We ran PBEsol on cubic PbZn3Te4 (space group Pm-3m) and found that its Poisson's ratio (Hill average) is 0.297, its longitudinal speed of sound in a polycrystal is 3.514 km/s, its transverse speed of sound in a polycrystal is 1.886 km/s and its elastic Debye temperature is 213.2 K.
We ran PET-OMat-S (machine-learned potential) on triclinic SnSr2Ba2S5 (space group P1) (P1-type order, 44% pairs of dissimilar atoms) (remark: doubtful: the cells may differ in a second way, such as a distortion that only some of them made, so their differences needn't come from the stated change) and found that its energy relative to the Cm order is -1.829 meV/atom.
We ran PET-OMAD-S (machine-learned potential) on orthorhombic BiYO2Se (space group Cmcm) (biaxially strained by +2.4% in the (100) plane) and found that its energy relative to the unstrained cell is 9.409 meV/atom and its mean in-plane stress, positive in tension is 3.494 GPa.
When tetragonal Al2CoFe (space group P4/mmm) is calculated with r2SCAN-L, the volume is 11.5 Å³/atom.
We ran LDA on trigonal Hf3SSe5 (space group P31m) (remark: doubtful: the gap is so narrow that the bands may be inverted) and found that its hole mass (harmonic mean over directions) is 0.389 m_e.
We ran HSE06 on orthorhombic AgSr2LiP2 (space group Amm2) (remark: doubtful: it includes the strain energy of another functional's geometry) and found that its energy relative to the P-6m2 order is -1.655 meV/atom.
When monoclinic NbTaIn2O8 (space group P2) is calculated with r2SCAN, the calculated band gap is 3.90 eV.
When CoAu3 (space group Pm-3m) (on the lattice of CoPt3) is calculated with r2SCAN (remark: doubtful), the spin polarisation near the Fermi level is -31.28 %.
When tetragonal Pd4Co3Fe8Mn (space group P4mm) is calculated with PET-OMat-S (machine-learned potential), the volume is 12.6 Å³/atom.
We ran PBEsol0 on cubic potassium hexachlororhenate(IV) (remark: not the ground state) and found that its magnetic moment is 0.33 μB/atom.
When orthorhombic Na2CsAs (space group Pmmn) is calculated with PBEsol+D3 (remark: doubtful: the gap is so narrow that the bands may be inverted), the electron effective mass is 0.09 m_e.
We ran HSE06 on monoclinic Mg5CaSe6 (space group C2/m) (biaxially strained by -0.8% in the (100) plane) and found that its calculated smallest direct gap is 3.450 eV, its hole mass (harmonic mean over directions) is 0.388 m_e, its energy relative to the unstrained cell is 1.161 meV/atom and its mean in-plane stress, positive in tension is -1.092 GPa.
When Sc6Zn7 (space group R-3m) is calculated with MACE-MPA-0 (machine-learned potential), the formation energy is -0.26 eV/atom.
When Cd3Zn3SeTe5 (space group P3m1) is calculated with PET-MAD-S 1.6 (machine-learned potential), the bulk modulus is 43 GPa.
When orthorhombic TiZr2Ge6 (space group C222) is calculated with PET-OMat-S (machine-learned potential), the formation energy is -0.48 eV/atom.
We ran r2SCAN on Ti2Ni4InGa (space group P4/mmm) and found that its density of states within about 0.2 eV of the Fermi level is 0.965 states/eV per atom.
We ran PBEsol on rhombohedral TaRuNi2O6 (space group R3) and found that its magnetic moment is 0.10 μB/atom.
When Pt3PdNi4 (space group Pmm2) is calculated with HSE06, the density of states within about 0.2 eV of the Fermi level is 0.394 states/eV per atom, the spin polarisation near the Fermi level is -36.59 % and the largest spin moment on one atom is 1.316 μB.
When VWIn (space group P3m1) (on the lattice of VWAl) is calculated with MS-PBEl, the density of states within about 0.2 eV of the Fermi level is 0.248 states/eV per atom and the mean Fermi velocity is 5.243 10⁵ m/s.
We ran r2SCAN on Ge4SSeTe2 (space group R3m) (R3m order with 20% unlike pairs) and found that its lattice constant a is 4.025 Å, its lattice constant c is 42.77 Å, its density is 5.452 g/cm³ and its mean distance to the nearest neighbour is 2.694 Å.
When cubic tin(II) selenide (space group Pm-3m) is calculated with PBEsol, the formation energy is -0.24 eV/atom. Experimentally, SnSe (Pnma) has a formation enthalpy of -88.7 kJ/mol (298.15 K).
When monoclinic La3B2C2O2 (space group C2/m) is calculated with MACE-MPA-0 (machine-learned potential), the lowest optical phonon at the zone centre (negative if imaginary) is 37.18 cm⁻¹.
When cubic BAs (space group F-43m) is calculated with LDA, the volume is 13.3 Å³/atom. Experimentally, BAs (F-43m) has a volume of 13.63 Å³/atom (diffraction).
When orthorhombic IrGe (space group Pnma) is calculated with WC, the density of states within about 0.2 eV of the Fermi level is 0.556 states/eV per atom.
When trigonal Si2Ge3C (space group P3m1) is calculated with HSE06, the volume is 18.0 Å³/atom.
We ran PBEsol+DMFT on trigonal CoFe2 (space group P-3m1) (biaxially strained by -1.2% in the (0001) plane) and found that its largest lasting moment of a d shell in the paramagnet is 1.864 μB and its largest instantaneous moment of a d shell is 2.383 μB.
When tetragonal Sn4AlLi3La2 (space group P-4m2) is calculated with LDA, the density of states within about 0.2 eV of the Fermi level is 0.135 states/eV per atom.
We ran HSE06 on hexagonal lanthanum yttriate (space group P-6m2) and found that its lattice constant a is 6.136 Å, its lattice constant c is 3.136 Å, its density is 4.478 g/cm³, its mean distance to the nearest neighbour is 2.331 Å, its shortest distance from Y to its first shell of neighbours is 2.307 Å and its longest distance from Y to its first shell of neighbours is 2.307 Å.
When trigonal InAu2PdCo (space group P3m1) is calculated with PET-OMat-S (machine-learned potential), the volume is 18.6 Å³/atom.
When rhombohedral PtCdLa2O6 (space group R-3) (uniaxial strain ε = -1.2% along [1-100]) is calculated with LDA, the calculated band gap is 1.73 eV.
We ran r2SCAN on PtSTe (space group F-43m) and found that its bulk modulus is 51 GPa.
We ran EAM (force field) on tetragonal CuNi3Fe2 (space group P4/mmm) (biaxially strained by +0.75% in the (110) plane) and found that its energy relative to the unstrained cell is 0.446 meV/atom and its mean in-plane stress, positive in tension is 0.811 GPa.